Mg2C3 [C2/m] (-1.5% biaxial strain in the (100) plane) was studied in DFT-r2SCAN, where its V/N equals 11 Å3/atom.
Within GFN1-xTB (tight binding), Ga5P3As2 [Imm2] is found to have a V/N of 23 Å3/atom.
Within r²SCAN+SOC, Ga5InP3As3 [P3m1] is found to have a V/N of 22 Å3/atom.
ZrAu2Zn [P4/mmm] was studied in DFT-r2SCAN, where its V/N equals 18 Å3/atom.
Al2ZnW [I-4m2] was studied in SOGGA, where its V/N equals 14 Å3/atom.
Measurements on AgBaP (P63/mmc) find a volume of 25.76 Å³/atom (diffraction). AgBaP [P-6m2] was studied in PET-OMAD-S (machine-learned potential), where its V/N equals 25 Å3/atom.
Within DFT-PBEsol, AgAu3C4N4S4 [Pm] is found to have a V/N of 19 Å3/atom.
Within AM05, AlAgGeS4 [I-4] is found to have a V/N of 22 Å3/atom.
Ba2NI [R-3m] was studied in SG4, where its V/N equals 30 Å3/atom.
Within PET-OMat-S (machine-learned potential), NiCoZrHf [Amm2] (-1% (001) biaxial strain) is found to have a V/N of 16 Å3/atom.
Within DFT-r2SCAN, HfBaP2 [R-3m] is found to have a V/N of 25 Å3/atom.
ZnPtRhNb [I-4m2] was studied in SevenNet-0 (machine-learned potential), where its V/N equals 15 Å3/atom.